Calculated properties

crystal, space group, system, functional, remark, result, lab value
ZnPtW2S8, "P4_2/mcm, no. 132", -, "r2SCAN with independent particles and HSE06's gap, where absorption reaches 1 per μm", "by direct transitions alone, 0.72 eV above the indirect gap", photon energy at which the absorption coefficient reaches 1 μm⁻¹ 2.49 eV, -
PmPd2Tl, Fm-3m, -, DFT (r2SCAN), -, cell volume per atom 20.5 A^3/atom, -
SbS2, "P-3m1, no. 164", -, r2SCAN+rVV10, -, ρ 4.38 g/cm3; atomisation energy per atom 3.13 eV atom⁻¹; total DOS at the Fermi energy 0.538 per eV per atom, -
BaSr6PbBe4Ti7O26, P1, -, DFT (r2SCAN), -, cell volume per atom 11.6 A^3/atom, -
1T-platinum disulfide, -, -, DFT (r2SCAN), -, r2SCAN high-frequency relative permittivity 18.00, -
Bi13Sb2, "C2/m, no. 12", -, r2SCAN+rVV10, -, magnetization M 0.00 μB per atom, -
ilmenite lithium niobate, -, -, r2SCANh, -, magnetization M 0.00 μB per atom, -
Zn2SiAs2Se, I-4m2, -, DFT (r2SCAN), -, formation enthalpy -0.43 eV atom⁻¹, -
Ba5O4, "I4/mmm, no. 139", -, optB86b-vdW, -, formation enthalpy -2.40 eV atom⁻¹, -
NbSi2AsP3, "R3m, no. 160", -, r2SCAN+rVV10, the magnetic order is undecided, magnetization M 0.10 μB per atom, -
Ta5N6, P63/mcm, (20-23) surface, DFT (r2SCAN), -, surface energy γ 2.31 J m⁻², -
Lu3Ga5O12 garnet, -, -, hybrid DFT (HSE06), -, theoretical minimum direct energy gap 5.26 eV, "optical gap 5.53 eV (295 K, absorption onset)"
spinel MgRh2O4, Fd-3m, "temperature: 300, mass of: Rh, mass: 58.9", "Boltzmann equation in r2SCAN, with Rh's mass set to 58.9", -, "r2SCAN Boltzmann-transport lattice thermal conductivity κ_lat at 300 K, averaged over x, y and z, with the mass of one element artificially changed 59.43 W/mK; lattice thermal conductivity along the most conductive direction at 300 K (BTE, r2SCAN, atomic mass of one element changed) 59.43 W/mK; lowest directional κL at 300 K (r2SCAN, phonon BTE, mass of one element altered) 59.43 W/mK; ratio of κph along the most conductive direction to that along the least conductive at 300 K with one element assigned a different mass (Boltzmann transport, r²SCAN meta-GGA) 1.00; isotopically pure average lattice thermal conductivity at 300 K (r2SCAN, BTE, one element's mass changed) 60.19 W/mK; mean fractional linewidth ⟨Γ/ω⟩ at T = 300 K from the phonon BTE (r2SCAN, one element assigned a different mass) 0.42 %", -
antimony arsenide, "P2_13, no. 198", -, DFT (r2SCAN), -, formation enthalpy 0.03 eV atom⁻¹, -
TiNbO4, "I-4m2, no. 119", (1 0 3) face, DFT (r2SCAN), -, surface energy γ 1.00 J m⁻², -
Mg2CdCl6, "P4_2/mnm, no. 136", temperature: 300, "PET-OMAD, anharmonic (SCPH), on a structure that the potential relaxed and DFT didn't", -, "lowest static mode wavenumber in the superlattice at 300 K from SCPH using a machine-learned force field 23 cm⁻¹; static frequency of the softest cell-doubling mode at 300 K (SCPH, machine-learned potential) 32 cm⁻¹; anharmonicity score σ^A with quantum zero-point fluctuations at 300 K from SCPH using an MLIP 0.32; MLIP-based SCPH lattice vibrational free energy at 300 K -25.0 meV/atom; dynamical stabilization temperature (SCPH, machine-learned potential) 0.0 K; anharmonicity measure σ^A at 300 K without zero-point motion (SCPH, machine-learned potential) 0.32", -
TiPd5Hg2, "I4/mmm, no. 139", -, "Eliashberg theory (on r2SCAN's linear response, with PBEsol's spin-orbit correction)", -, "electronic heat capacity coefficient calculated with r2SCAN, after any correction for spin-orbit interaction 10.72 mJ/(mol K²); anisotropic Eliashberg Tc (r2SCAN, with any spin-orbit correction) 0.0 K; electron-phonon mass enhancement parameter λ at the r2SCAN level, after any spin-orbit coupling correction 0.32; Tc (iso. Eliashberg, r2SCAN, incl. any SOC correction) 0.0 K; electron–phonon coupling constant times mean square phonon energy 59 meV²; Allen-Dynes logarithmic average frequency ωln (r2SCAN, any SOC correction included) 10.4 meV", -
Tl2SnTeS2, "Pnma, no. 62", -, r2SCAN+rVV10, -, formation enthalpy -0.42 eV atom⁻¹, -
CrB-type ZrNi, -, -, DFT (PBEsol), -, theoretical electronic band gap 0.00 eV, "band gap 0 eV (CrB type, a metal, no gap)"
K11Bi5O12, "Cm, no. 8", -, hybrid DFT (HSE06), -, theoretical minimum direct energy gap 1.95 eV, -
SiP, P-62c, -, r2SCAN+rVV10, -, theoretical electronic band gap 0.87 eV, SiP (Cmc21): band gap 1.71 eV
Ag2BeGeTe4, "I-4, no. 82", -, DFT (r2SCAN), -, cell volume per atom 28.7 A^3/atom, -
Zn3SiO5, "P2_1, no. 4", -, "r2SCAN, of the electrons alone, at long wavelengths", -, n_max − n_min 0.026; refractive index (RI) 1.790, -
YbNi3, "R-3m, no. 166", -, DFT (r2SCAN), the magnetic order is undecided, maximum atomic magnetic moment μ_max 0.48 μB; saturation magnetic polarisation Js 0.27 T; absolute spin polarisation at the Fermi level 73 %; energy change from FM to the most stable non-FM ordering -2 meV per magnetic atom, saturation moment per atom 0.5 μB (probably not fully saturated)